Calculated properties

Pd2InSb (space group Pmma) was studied in DFT-LDA, where its volume per atom equals 20 Å³ per atom. Within SevenNet-l3i5 (machine-learned potential), ZnGePAs (space group I2_12_12_1, no. 24) is found to have a volume per atom of 22 Å³ per atom. Within DFT (PBE), WReO6 (space group P4/mmm, no. 123) ((001) biaxial strain, ε = +1.5%) is found to have a volume per atom of 14 Å³ per atom. Cs2HgCl4 (space group P2_1, no. 4) ((010) biaxial strain, ε = -1.6%) was studied in DFT (PBEsol), where its volume per atom equals 35 Å³ per atom. In experiments on unstrained Cs2HgCl4 (Pnma), the volume is 35.14 Å³/atom (diffraction).